DFT results

When In0.5Ga1.5O3 (alloy, monoclinic beta-Ga2O3 type (dominant), C2/m) is measured, the band gap is 4.55 eV (film). We ran PBE on InGa3O6 [Cm] (ε_biax = +0.5% in the (001) plane) and found that its calculated band gap Eg is 1.6 eV.